Formula	Space group	Case	Method	Remark	Result	observed
HfZrSi2O8	I-4m2	at p = 15 GPa	WC	-	volume 10.2 Å³/atom	-
TiPtSi	F-43m	at the lattice parameters of TiNiSi	PBE+SOC	-	Poisson's ratio (Voigt–Reuss–Hill average) 0.381; speed of sound (longitudinal, polycrystalline) 6.506 km/s; shear sound speed (polycrystalline) 2.855 km/s; ΘD (elastic) 394.0 K	-
MgZnO2	P3m1	-1% [0001] uniaxial strain	DFT (PBEsol)	-	hole conductivity effective mass (directional harmonic mean) 0.948 m_0; strain energy per atom 0.438 meV per atom; stress along the uniaxial loading direction (positive for tension) -1.046 GPa	-
TaWC2	P4/mmm	biaxial ε∥ = +2.4%, (100) plane	r2SCAN meta-GGA	-	cell length c 4.538 Å; calculated density 14.52 g/cm³; mean nearest-neighbor separation 2.215 Å; shortest C–neighbor distance in the first coordination shell 2.215 Å; longest C bond length in the first coordination shell 2.269 Å; strain perpendicular to the (100) plane -1.604 %	-
SnO2	Fd-3m	-	DFT-LDA	-	volume 28.3 Å³/atom	SnO2 (P42/mnm): volume = 11.91 Å³/atom (diffraction)
HfW2MoN4	P-3m1	-1.5% biaxial strain in the (10-10) plane	MACE-MPA-0 (machine-learned potential)	-	strain energy per atom 9.193 meV per atom; mean biaxial stress (tension positive) -9.244 GPa	-
InAlPSb	P3m1	-	DFT (PBEsol)	-	K0 59 GPa	-
WMo3S6Te2	Imm2	-1.5% biaxial strain in the (010) plane	r2SCAN+D3(BJ)	-	volume 19.5 Å³/atom	-
Ta3NbO10	Pm	-	DFT (PBEsol)	-	a-axis length 6.790 Å; unit-cell edge length b 3.861 Å; cell length c 7.685 Å; calculated density 6.840 g/cm³; mean nearest-neighbor separation 1.931 Å; lattice angle β of the conventional cell 106.5 deg	-
CdI2-type MgI2	P-3m1	biaxial ε∥ = -0.8%, (0001) plane	optB88-vdW	-	volume 34.8 Å³/atom	unstrained MgI2 (P-3m1): volume = 34.18 Å³/atom (150 K, diffraction)
half-Heusler LiMgBi	F-43m	-	PET-OMat-S (machine-learned potential)	-	K0 30 GPa	-
SnSi3O8	C2	-	LAK	-	calculated smallest direct gap 4.234 eV	-
rhombohedral NaNbO3	R3c	+1.5% [0001] uniaxial strain	optB86b-vdW	-	electron band mass 1.13 m_0	-
Pb2AlNbO6	P4/mmm	-	DFT-LDA	-	calculated bandgap energy 0.74 eV	-
SiGe	P-3m1	-	PET-MAD-S 1.6 (machine-learned potential)	-	single-crystal elastic constant C44 42.17 GPa	-
1T-PtS2	P-3m1	-	vdW-DF-C09	doubtful: it relaxed to a cell whose proportions differ from the given one's by over 8%	single-crystal elastic constant C44 58.75 GPa; Poisson's ratio (Voigt–Reuss–Hill average) 0.203	-
YIn2GaO6	R3	at the lattice parameters of BiIn2GaO6	DFT (PBE)	-	mean nearest-neighbor separation 2.107 Å; average Y-site bond length (6 nearest neighbors) 2.312 Å	-
Ge2SbGaS5	P3m1	-	HSE06 hybrid DFT	-	calculated bandgap energy 0.59 eV	-
OsTeSe	Pmn21	on the lattice of FeTeSe	MACE-MPA-0 (machine-learned potential)	-	K0 272 GPa	-
SnSi5C6	Cm	-	DFT (PBE)	-	K0 194 GPa	-
Ga3AlN4	Cm	biaxial ε∥ = +3%, (100) plane	DFT-LDA	-	hole conductivity effective mass (directional harmonic mean) 0.467 m_0; strain energy per atom 26.11 meV per atom; mean biaxial stress (tension positive) 12.10 GPa	-
TaIrV	Pnma	-	PET-OMat-S (machine-learned potential)	-	K0 222 GPa	-
In2Cu	P4/mmm	at p = 20 GPa	MACE-MPA-0 (machine-learned potential)	-	ΔH relative to Fm-3m 150.9 meV per atom	-
ZrPtS4	-	isolated sheet	HSE06 hybrid DFT	-	EA 5.00 eV	-